First-principles data

Q: What does BEEF-vdW give for rhombohedral Nb2 Ru3 Sn2 (No. 160)?
A: The E_form is -0.3 eV per atom.

Task: estimate the DFT-PBEsol result for rhombohedral Ba1 Fe1 Mn1 O8 P2 (No. 146) (remark: not the ground state).
Answer: atomic volume 12 A^3/atom

Task: estimate the LC-ωPBE result for tetragonal As1 Br2 Cl1 Sr3 (No. 123) (-1% (001) biaxial strain).
Answer: calculated direct band gap 7.063 eV

Task: estimate the v2-sregTM result for β-tungsten disilicide ([1-100] axis strained by +1.6%, remaining dimensions unchanged) (remark: doubtful: the gap is so narrow that the bands may be crossed or inverted).
Answer: calculated electronic band gap 0.0 eV
When WSi2 (hexagonal, P6222) is measured, the band gap is 0.4 eV (film, thermal gap from intrinsic region above 800 K, metastable phase, sheet resistivity vs temperature).

Q: What does DFT (r2SCAN) give for TaAs (P63/mmc) (remark: doubtful: the cell is unstable against strain in DFT)?
A: The elastic tensor component C11 is 175.0 GPa, the elastic tensor component C12 is 182.9 GPa, the elastic tensor component C13 is 34.37 GPa, the elastic tensor component C33 is 364.2 GPa and the elastic tensor component C44 is 12.28 GPa.

Q: What does HSE06+D3(BJ) give for triclinic C4 N5 S3 (No. 2) (ε_[010] = -1%, uniaxial)?
A: The atomic volume is 13 A^3/atom.
In experiments on unstrained C4 N5 S3 (P-1), the volume is 13.91 Å³/atom (293 K, diffraction).

Task: estimate the PET-OMat-S (machine-learned potential) result for orthorhombic Al3 Ta2 (No. 63) (under 20 GPa).
Answer: atomic volume 15 A^3/atom

Task: estimate the hybrid DFT (HSE06) result for rhombohedral Hg2 Mg1 Pb1 Te4 (No. 160).
Answer: density 6.282 g cm⁻³, mean nearest-neighbour distance 2.864 Å, lattice constant a 4.650 Å, cell parameter along the c axis 48.40 Å and ⟨d⟩ from the Mg site to its 4 NNs 2.809 Å

Q: What does PET-OMat-S (machine-learned potential) give for monoclinic Ag5 Cu1 Sn2 (No. 6) ([001] axis strained by -1.5%, remaining dimensions unchanged)?
A: The strain energy E_s is 1.204 meV atom⁻¹ and the uniaxial stress σ (positive in tension) is -1.400 GPa.

Task: estimate the DFT-PBEsol result for CoPt3GeSi3 (Pm) (-2.4% biaxial strain in the (010) plane).
Answer: atomic volume 14 A^3/atom

Q: What does DFT-PBEsol give for Au2InBi (P4/mmm) (-1.5% uniaxial strain along [100])?
A: The electronic density of states near the Fermi level (within about 0.2 eV) is 0.428 states/eV per atom, the average band velocity magnitude at E_F is 9.997 10⁵ m/s, the strain energy E_s is 0.257 meV atom⁻¹ and the uniaxial stress σ (positive in tension) is 0.070 GPa.

Task: estimate the DFT-PBEsol result for Ba3Te2O9 (R-3m).
Answer: Hill shear modulus 56.63 GPa, Young's modulus (Voigt–Reuss–Hill average) 143.0 GPa, elastic tensor component C11 202.5 GPa, elastic tensor component C12 62.29 GPa and elastic tensor component C13 56.89 GPa

Task: estimate the DFT (r2SCAN) result for monoclinic Co4 Ni1 Pd1 (No. 8).
Answer: total magnetic moment per atom 1.4 μ_B/atom

Q: What does rVV10 give for triclinic C4H5BrClN3 (No. 2) (+4.5% (001) biaxial strain) (remark: doubtful)?
A: The conduction-band effective mass is 3.35 m₀.

Q: What does DFT (r2SCAN) give for Au8In2Bi (P-1) (+0.8% biaxial strain in the (100) plane)?
A: The atomic volume is 20 A^3/atom.

Task: estimate the SCAN+rVV10 result for triclinic Cs2 Cu2 Hf1 Se4 (No. 1) (remark: doubtful: it includes the strain energy of another functional's geometry).
Answer: configurational energy relative to the ordered C222 structure containing 100% unlike pairs 112.4 meV atom⁻¹